Simulation summary

compound, space group, theory, result, experimental value
ZnGaAlTe4, I-4, HSE06 hybrid DFT, theoretical direct band gap 2.47 eV, -
Sr2ScGaO5, Ima2, DFT (PBE), theoretical direct band gap 2.79 eV, -
rhombohedral Rb2BaOsO6, R-3, HSE06 hybrid DFT, theoretical direct band gap 2.23 eV, -
gamma-GaSe, R3m, HSE06 hybrid DFT, theoretical direct band gap 1.98 eV, band gap 2.0 eV
triclinic Na6Be2O5, P-1, DFT (PBE), theoretical direct band gap 2.38 eV, -
monoclinic CuPdF4, P2_1, r2SCANh, theoretical direct band gap 2.51 eV; density ρ 5.44 g/cm3, -
enargite-type copper thiophosphate, -, HSE06 hybrid DFT, theoretical direct band gap 2.52 eV; density ρ 4.13 g/cm3; energy relative to competing phases -92 meV atom⁻¹, -
tetragonal TlAlSe2, I-4m2, HSEsol, theoretical direct band gap 2.31 eV; density ρ 6.38 g/cm3; energy relative to competing phases 58 meV atom⁻¹, -